Computed values

| formula | space group | case | lab value | functional | remark | mean atomic volume [A^3/atom] |
|---|---|---|---|---|---|---|
| AlInB$_{2}$P$_{4}$ | P3m1 | (0001) in-plane biaxial strain of -3% | - | SCAN+rVV10 | - | 16.0 |
| In3Al2As4Sb | R3m | - | - | r²SCAN | - | 27.5 |
| CsRbAuBr4 | Pmmm | - | - | LDA | - | 34.9 |
| Zr-Ni-Pt-Ga compound Zr$_{8}$NiPtGa$_{2}$ | P422 | - | - | HSE06 | - | 19.9 |
| gallium dibromide | Cm | - | - | vdW-DF-cx | - | 32.6 |
| HfSn4S8Se2 | P3m1 | - | - | r2SCAN+rVV10 | - | 23.5 |
| copper gallium titanium sulfide Cu$_{2}$GaTiS$_{4}$ | I$\bar{4}$ | - | - | GGA-PBEsol | - | 18.6 |
| W$_{3}$Se$_{3}$S$_{2}$Te | Cm | - | - | MACE-MPA-0+D3(BJ) (machine-learned potential) | - | 20.0 |
| WAlO4 | P21/c | - | WAlO4 (C2/m): volume = 9.78 Å³/atom (diffraction) | GGA-PBEsol | - | 10.1 |
| VBPO | P4/nmm | - | - | SevenNet-0 (machine-learned potential) | doubtful: it relaxed to a cell whose proportions differ from the given one's by over 8% | 11.8 |
| Cu2ZnSi2 | C2/m | +2% biaxial strain in the (001) plane | - | GGA-PBEsol | - | 14.6 |
| Fe5PtZnNi3 | P4mm | - | - | N12 | - | 11.6 |
| Pt-Cu-Al compound Pt$_{3}$CuAl$_{2}$ | P3m1 | - | - | mBEEF | - | 14.1 |
| Y$_{4}$SiO$_{8}$ | C2/m | 6 GPa | - | SevenNet-l3i5 (machine-learned potential) | - | 13.5 |
| cadmium zinc oxide CdZn$_{4}$O$_{5}$ | Immm | uniaxial [010] strain of +4.5% | - | LDA | - | 10.2 |
| KLiCdSe2 | C2/m | - | - | HSE06 | - | 28.3 |
| AgSbS2 | Pnma | - | AgSbS2 (C2/c): volume = 23.17 Å³/atom (diffraction) | PET-OMat-S+D3(BJ) (machine-learned potential) | - | 22.8 |
| barium strontium tungsten oxide Ba$_{2}$SrWO$_{6}$ | C2/m | (010) in-plane biaxial strain of +1.5% | - | LDA | - | 15.5 |
| Al1 Bi1 Hf1 Pt2 Zr1 | No. 82 | -2% uniaxial strain along [001] | - | PET-OMAD-S+D3(BJ) (machine-learned potential) | - | 20.1 |
| Hg$_{3}$Cd$_{4}$Se$_{3}$Te$_{4}$ | R3m | - | - | Stillinger-Weber (force field) | - | 31.1 |
| In$_{7}$P$_{2}$As$_{3}$Sb$_{2}$ | R3m | - | - | GGA-PBEsol | - | 29.2 |
| Ni-In compound Ni$_{6}$In | R$\bar{3}$ | - | - | r²SCAN | - | 12.0 |
| nickel copper tin antimonide Ni$_{5}$Cu$_{4}$Sn$_{2}$Sb | P3m1 | - | - | MACE-MPA-0 (machine-learned potential) | - | 13.6 |
| CdAl2O4 | Imma | +1.5% biaxial strain in the (001) plane | - | GGA-PBEsol | - | 10.7 |